Computed values

formula; symmetry; system; method; remark; result; lab value
orthorhombic CdIn2P2Te; Imm2; light: sun, lifetime: 1, gap: HSE06, bands: semilocal; HSE06, with r2SCAN's spin-orbit correction; -; calculated band gap Eg in the photovoltaic cell 1.10 eV; -
hexagonal NbCoB; P-62m; compare: mixture; LDA; -; "DFT-LDA atomic volume 10.47 Å³/atom; E_f (LDA) -0.617 eV per atom; largest atomic magnetic moment in the local density approximation 0.06 Bohr magnetons"; -
monoclinic RuAs4; P21/c; ISPIN = 1; r2SCAN+rVV10; -; cell volume per atom 18.7 Å³/atom; -
orthorhombic Y2NiSiO6; Pna21; -; r2SCAN+U; -; "mass density 4.89 g/cc; energy above the lowest-energy combination of other phases 75 meV/atom"; -
B2O3; P61; -; r2SCANh; -; calculated Eg 9.38 eV; B2O3 (α, hexagonal, P3121): band gap = 9.0 eV
Mn2C; Pbcn; double counting: fixed, bands: r2scan, kelvin: 600; r2SCAN+DMFT at 600 K with a fixed double counting, paramagnetic; -; "PM-state E_gap (DMFT) 0.0 eV; DMFT local moment m_loc on long timescales 1.58 Bohr magnetons; DMFT local moment μ_loc (instantaneous) 2.48 Bohr magnetons"; -
orthorhombic LaBiFe2O6; Pmc21; -; r²SCAN; -; "shear modulus of elasticity 73 GPa; modulus of elasticity 192 GPa"; -
monoclinic Li3MgNi3RuO8; P2; -; HSE; -; cell volume per atom 9.1 Å³/atom; -
orthorhombic ScFeSi; Pnma; -; r²SCAN; -; magnetization M 0.00 μ_B/atom; -
monoclinic Bi2SbSe5; C2/m; -; r2SCAN+rVV10; -; "mass density 6.47 g/cc; energy above the lowest-energy combination of other phases 24 meV/atom; crystal binding energy relative to isolated atoms 3.02 eV per atom"; -
Ag12Au4Te7Se; P1; -; r²SCAN; -; cell volume per atom 23.5 Å³/atom; -
rhombohedral Sr3NiO4; R-3c; -; r2SCAN+U; the magnetic order is undecided; "maximum local magnetic moment 1.46 Bohr magnetons; spontaneous magnetization 0.00 T; energy gain of the FM state over the most stable alternative spin configuration 0.0 meV per magnetic atom"; -
monoclinic Ti2WO7; P21; -; r2SCAN+rVV10; -; ΔHf -2.94 eV per atom; -
Ru3As2; C2/m; -; r2SCAN+rVV10; -; magnetization M 0.00 μ_B/atom; -
TiW3N4; Pm-3m; -; r²SCAN; -; magnetization M 0.00 μ_B/atom; -
orthorhombic copper aluminum sulfide (CuAlS2); Pmc21; -; r²SCAN; -; magnetization M 0.00 μ_B/atom; -
monoclinic NiCrVO5; C2/c; -; r²SCAN; -; cell volume per atom 11.6 Å³/atom; -
monoclinic CuFeGaGeO6; Cm; -; r2SCAN+U+rVV10; -; ΔHf -1.61 eV per atom; -
Ag2SeO3; P21/c; -; r2SCAN+rVV10; -; ΔHf -0.59 eV per atom; formation enthalpy = -365 kJ/mol, or -0.631 eV per atom
tetragonal BaSeS2; P-421m; -; G₀W₀@r2SCAN (with r2SCAN's spin-orbit coupling added); -; "calculated direct bandgap Eg,dir (G0W0 with SOC) 2.70 eV; calculated difference between the direct and fundamental band gaps (G0W0+SOC) 0.00 eV"; -
tetragonal Ni5B3; I4/mcm; -; r²SCAN; -; "mass density 8.02 g/cc; energy above the lowest-energy combination of other phases 38 meV/atom; crystal binding energy relative to isolated atoms 5.48 eV per atom; density of states at the Fermi level 0.45 per eV per atom"; -
orthorhombic calcium carbonate (CaCO3); P212121; -; HSE; -; calculated Eg 7.61 eV; -
trigonal Mo3CrFe6Ge2; P3m1; -; r²SCAN; -; "maximum local magnetic moment 2.70 Bohr magnetons; spontaneous magnetization 1.20 T; spin polarization ratio at the Fermi energy (absolute value) 50 %; energy gain of the FM state over the most stable alternative spin configuration 11 meV per magnetic atom"; -
orthorhombic Mn4RhAl; Amm2; (010) facet; r²SCAN; -; surface formation energy 1.77 J/m2; -